First-principles data

With DFT-r2SCAN, we obtain for ordered Ge0.5Si0.5O2 (Fdd2) an average volume per atom of 15.0 Å^3/atom. With BEEF-vdW, we obtain for FeIr2Al4 (I4/mmm) an average volume per atom of 14.7 Å^3/atom. Calculations on Cs2BaTe2 (Ibam) with DFT-r2SCAN yield an average volume per atom of 58.3 Å^3/atom. With MACE-MPA-0 (machine-learned potential), we obtain for Fe4CoNi15 (P4/mmm) (under 12 GPa pressure) an average volume per atom of 10.6 Å^3/atom. With DFT-PBEsol, we obtain for HfSnO4 (P-4m2) (at 9 GPa) an average volume per atom of 10.7 Å^3/atom. With HISS, we obtain for MnWB (P4/mbm) (remark: doubtful) an average volume per atom of 12.3 Å^3/atom. Calculations on Li4Zn3 (I4/mmm) with DFT-PBEsol yield an average volume per atom of 15.1 Å^3/atom. Calculations on NbV2P (Cmcm) (biaxially strained by -1% in the (001) plane) with DFT-PBEsol yield an average volume per atom of 13.6 Å^3/atom. With DFT-HSE06, we obtain for CsAuSe2 (P4/mbm) an average volume per atom of 33.5 Å^3/atom. With rVV10, we obtain for C3H3N7S3 (P-1) (under 1.5 GPa pressure) an average volume per atom of 12.4 Å^3/atom. With rVV10, we obtain for C4O2S4 (P21/c) (under 1.5 GPa pressure) an average volume per atom of 15.3 Å^3/atom. Experimentally, C4O2S4 (P21/c) at ambient pressure has a volume of 17.27 Å³/atom (293 K, diffraction). Calculations on KCd4Bi3 (P4/mmm) with DFT-r2SCAN yield an average volume per atom of 32.5 Å^3/atom. With rev-vdW-DF2, we obtain for WS2F2 (Cmcm) (remark: doubtful: two programs disagree under rev-vdW-DF2) an average volume per atom of 20.4 Å^3/atom. Calculations on CSe (Pnma) with rev-vdW-DF2 yield an average volume per atom of 25.8 Å^3/atom. With MACE-MPA-0 (machine-learned potential), we obtain for LiFePb2O6 (I4/m) an average volume per atom of 11.9 Å^3/atom. Calculations on TiTa2W5 (Pm) with DFT-HSE06 yield an average volume per atom of 16.3 Å^3/atom. With DFT-PBEsol, we obtain for MnPtCo2 (P4/mmm) an average volume per atom of 11.6 Å^3/atom. Calculations on Ni2Pd2GeSi (P4/mmm) with DFT-PBEsol yield an average volume per atom of 14.1 Å^3/atom. Calculations on EuCa6 (R-3) (biaxially strained by +1.2% in the (0001) plane) with PET-OMat-S (machine-learned potential) yield an average volume per atom of 42.9 Å^3/atom. With HSEsol, we obtain for NbCoNiCu (Pmmm) an average volume per atom of 11.9 Å^3/atom. With vdW-DF-C09, we obtain for chalcopyrite ZnSnN2 an average volume per atom of 13.7 Å^3/atom. Calculations on Ba3Mg3In2Ga (P-62m) with AM05 yield an average volume per atom of 31.4 Å^3/atom. Calculations on Ta8Nb3 (C2/m) (biaxially strained by -2% in the (001) plane) with SevenNet-l3i5 (machine-learned potential) yield an average volume per atom of 18.2 Å^3/atom. With r2SCAN-L, we obtain for HfRhIn5 (P4/mmm) (at 2 GPa) an average volume per atom of 21.4 Å^3/atom.